When tetragonal gallium phosphate (space group I-4, #82) is calculated with HSE, the calculated Eg (direct) is 7.00 eV, the density is 2.95 g/cm3 and the E_hull (compound itself excluded from the hull) is -90 meV/atom. When GaPO4 (P3121) is measured, the band gap is 7.1 eV. When GaPO4 (trigonal, P3121) is measured, the density is 3.567 g/cm³.
When monoclinic Hg3ZrSe2Cl6 (space group P21/c, #14) is calculated with a calculation of effective masses (r2SCAN on HSE06+D3's structure, without spin-orbit coupling), the avg. mh* is 2.67 m0, the DOS effective mass of electrons mde is 1.81 m0, the lightest principal electron mass is 0.95 m0, the electron effective mass in the heaviest direction is 1.65 m0, the energy separation to the next conduction band at the CBM is 0.00 eV and the valence-band DOS effective mass is 3.94 m0.
We ran r²SCAN on rhombohedral NaCaHF2 (space group R-3m, #166) and found that its electronic dielectric constant is 2.35, its frequency of the lowest-lying optical mode is 97 cm^-1, its max. Gamma-point phonon frequency (incl. LO/TO splitting) is 916 cm^-1 and its vibrational frequency of sodium moving in phase with its own copies is 194 cm^-1.
When trigonal Mg3BiSb (space group P3m1, #156) is calculated with HSE, the calculated Eg (direct) is 0.99 eV.
When tetragonal Y2IrC2 (space group I4/mmm, #139) is calculated with r2SCAN+rVV10, the density is 8.03 g/cm3, the E_hull (compound itself excluded from the hull) is 139 meV/atom, the cohesive energy is 6.81 eV per atom and the total density of states (TDOS) at EF is 0.57 per eV per atom.
When tetragonal Na3TiPt2 (space group P4/mmm, #123) is calculated with r2SCAN, from the optical spectrum, the conduction-electron plasma energy is 4.29 eV.
We ran perturbation theory (r2SCAN) on SrAgP (space group P63/mmc) and found that its high-frequency dielectric constant used as input to AMSET is 11.0.
We ran r2SCAN+rVV10 on monoclinic RbAg2Sc3Te6 (space group C2/m, #12) and found that its minimum optical phonon frequency at q = 0 is -18 cm^-1 and its max. Gamma-point phonon frequency (incl. LO/TO splitting) is 264 cm^-1.
We ran r²SCAN on orthorhombic NaTeO3 (space group Ima2, #46) and found that its electronic dielectric constant is 3.61, its frequency of the lowest-lying optical mode is -46 cm^-1 and its max. Gamma-point phonon frequency (incl. LO/TO splitting) is 802 cm^-1.
We ran HSE06 with spin-orbit coupling where it matters on trigonal CaCd2P2 (space group P-3m1, #164) and found that its effective mass of electrons is 0.15 m0.
We ran r2SCAN+D4 on trigonal Nb3SeBr7 (space group P3m1, #156) and found that its density is 5.26 g/cm3 and its E_hull (compound itself excluded from the hull) is -55 meV/atom.
We ran r2SCAN+rVV10 on ZnGe2S3 (space group P3m1) and found that its density is 4.09 g/cm3 and its cohesive energy is 3.58 eV per atom.
We ran r²SCAN on tetragonal Ba8HfSn7O24 (space group P4/mmm, #123) and found that its ΔHf is -2.6 eV per atom.
When monoclinic Ba3Zn2As2O2 (space group C2/m, #12) is calculated with r²SCAN, the net spin moment is 0.0 μB/atom.
When monoclinic lithium tetrafluoroantimonate (space group P21, #4) is calculated with GGA-PBEsol, the average volume per atom is 15 A^3/atom.
We ran r²SCAN on cubic TiMoTc2 (space group Fm-3m, #225) and found that its solar absorptance of a flat surface is 36 %, its plasmonic figure of merit −ε′/ε″ at 633 nm is 0.00, its R(633 nm) is 63 %, its luminous transmittance in daylight (10 nm film) is 12 %, its polarization-dependent reflectance difference (633 nm) is 0 points and its mean interband contribution to Im ε between 800 and 2500 nm is 49.6.
When orthorhombic sodium magnesium phosphate (space group Pca21, #29) is calculated with r2SCAN+rVV10, the net spin moment is 0.0 μB/atom.
We ran HSE on hexagonal Ba3SnO3Te (space group P63mc, #186) and found that its calculated band gap is 2.5 eV.
We ran rev-vdW-DF2 on tetragonal Sr2Bi2ICl (space group P4/nmm, #129) and found that its ΔHf is -1.4 eV per atom.
When orthorhombic SrMgHF3 (space group Cmc21, #36) is calculated with r²SCAN, the net spin moment is 0.0 μB/atom.
We ran r²SCAN on Cu3Ga4Ge (space group I4/mcm) and found that its net spin moment is 0.0 μB/atom.
When orthorhombic Ca2TlN (space group Cmcm, #63) is calculated with GGA-PBEsol, the ρ(300 K) is 84 μΩ·cm.
We ran GGA-PBEsol on Pa2AsP (space group R-3m) and found that its ρ(300 K) for 8 nm × 8 nm wire is 30.4 μΩ·cm.
We ran HSE on monoclinic Na5HfAs3 (space group P21/c, #14) and found that its calculated Eg (direct) is 1.61 eV.